Computed values

PBEsol+D3 run on SnGeSi2O8 (Cmm2) finished: Voigt–Reuss–Hill shear modulus = 125.2 GPa, Young's modulus (Voigt–Reuss–Hill average) = 320.5 GPa, Hill-averaged Poisson ratio = 0.280
PET-OMat-S (machine-learned potential) run on rhombohedral Hf5Zr2N7 (R-3m) finished: Voigt–Reuss–Hill shear modulus = 134.8 GPa, Young's modulus (Voigt–Reuss–Hill average) = 342.0 GPa, stiffness matrix element C11 = 417.8 GPa, stiffness matrix element C12 = 148.6 GPa, stiffness matrix element C13 = 176.0 GPa, stiffness matrix element C33 = 380.7 GPa
PET-OMAD-S (machine-learned potential) run on orthorhombic Ca4InAuN2 (Amm2) finished: Voigt–Reuss–Hill shear modulus = 25.97 GPa, Young's modulus (Voigt–Reuss–Hill average) = 67.03 GPa, maximum zone-centre vibrational frequency of the computational cell = 458.1 cm-1, excess enthalpy over a mechanical mixture of P21/m Ca2AuN and P21/m Ca2InN = 19.47 meV/atom, Hill-averaged Poisson ratio = 0.290, polycrystalline longitudinal sound velocity = 4.144 km/s
r2SCAN+rVV10 run on tetragonal CsAgO (I4/mmm) finished: Voigt–Reuss–Hill shear modulus = 9.77 GPa, Young's modulus (Voigt–Reuss–Hill average) = 26.11 GPa, stiffness matrix element C11 = 42.95 GPa, stiffness matrix element C12 = 18.76 GPa, stiffness matrix element C13 = 15.35 GPa, stiffness matrix element C33 = 55.25 GPa
Stillinger-Weber (force field) run on trigonal Zn6SeS2Te3 (P31m) finished: Voigt–Reuss–Hill shear modulus = 35.31 GPa, Young's modulus (Voigt–Reuss–Hill average) = 93.65 GPa, maximum zone-centre vibrational frequency of the computational cell = 412.0 cm-1, excess enthalpy over a mechanical mixture of P3m1 Zn2SeTe and P3m1 Zn2STe = -1.332 meV/atom
PET-MAD-S 1.6 (machine-learned potential) run on orthorhombic VTaNbC3 (Imm2) finished: Voigt–Reuss–Hill shear modulus = 156.2 GPa, Young's modulus (Voigt–Reuss–Hill average) = 383.5 GPa, Hill-averaged Poisson ratio = 0.228, polycrystalline longitudinal sound velocity = 6.830 km/s, v_t (polycrystal) = 4.055 km/s, θ_D from elastic constants = 610.3 K
PBE+D3 run on gallium(III) arsenide (GaAs) finished: Voigt–Reuss–Hill shear modulus = 42.82 GPa, Young's modulus (Voigt–Reuss–Hill average) = 106.1 GPa, stiffness matrix element C11 = 107.3 GPa, stiffness matrix element C12 = 48.04 GPa, stiffness matrix element C44 = 54.81 GPa, Hill-averaged Poisson ratio = 0.239; vs expt.: shear modulus = 46.6 GPa, Young's modulus = 120.4 GPa (zincblende, isotropic polycrystal average), C11 = 118 GPa (zincblende), C12 = 53.72 GPa (β-ZnS type, single crystal, 298 K), C44 = 59.44 GPa (single crystal, 300 K), Poisson's ratio = 0.24
MACE-MPA-0 (machine-learned potential) run on orthorhombic Nb2WMo2 (Fmm2) finished: Voigt–Reuss–Hill shear modulus = 85.47 GPa, Young's modulus (Voigt–Reuss–Hill average) = 232.2 GPa, Hill-averaged Poisson ratio = 0.358, polycrystalline longitudinal sound velocity = 5.893 km/s, v_t (polycrystal) = 2.768 km/s, θ_D from elastic constants = 362.8 K